ordered Sn₀.₅Ge₀.₅I₂ (space group #10) by HSE06@PBE -> calculated bandgap energy 2.31 eV
SnSi₂Ge₃ (space group #119) by HSE -> calculated direct band gap 0.816 eV
HfNbCN (space group #160), O substitutional on C, 1 out of 7 by r²SCAN -> length of lattice vector a 3.192 angstrom, lattice constant c 15.68 angstrom, average distance from the impurity site to the 6 nearest atoms 2.364 angstrom, change in average atomic volume 0.091 %
HfTaN2 (space group P-6m2), (11-20) surface, 9.0 Å film by r²SCAN -> specific surface energy 2.50 J m⁻²
ordered Hf₀.₅Zr₀.₅O₂(010) slab (space group #11), 5.4 Å slab by GGA-PBEsol -> calculated direct band gap 3.051 eV
ilmenite sodium antimonate(10-11) slab, 9.0 Å slab by GGA-PBE -> specific surface energy 0.92 J m⁻²
AlB2-type titanium diboride by r²SCAN -> length of lattice vector a 3.025 angstrom, lattice constant c 3.222 angstrom; vs experiment: a = 3.028 Å (hexagonal)
CsCl-type cesium bromide(110) slab, 12.0 Å slab by HSE06@PBE -> calculated bandgap energy 5.05 eV; vs experiment: bulk CsBr (Pm-3m): band gap = 7.3 eV
LaYCu2Sb4 (space group P4mm) by GGA-PBEsol -> density of states within about 0.4 eV of the Fermi energy 0.286 states/eV per atom
ThAgPO (space group P4/nmm), neutral Th vacancy, 32-atom cell, from the pure elements by GGA-PBEsol -> defect formation energy 7.56 eV
Hf2SSe2Te (space group P3m1), Cl substituting for S, under +1.2% of biaxial strain in the (0001) plane (on the ordered crystal's own axes), 1 in 4 by PET-OMAD-S (machine-learned potential) (remark: doubtful: it includes the strain energy of another functional's geometry) -> ΔE_sub 0.04 eV
ordered Si₀.₅Ge₀.₅C (space group #123) by r2SCAN+rVV10 (remark: doubtful) -> E_mix (ref. GeC and SiC, both Fm-3m) 87.01 meV/atom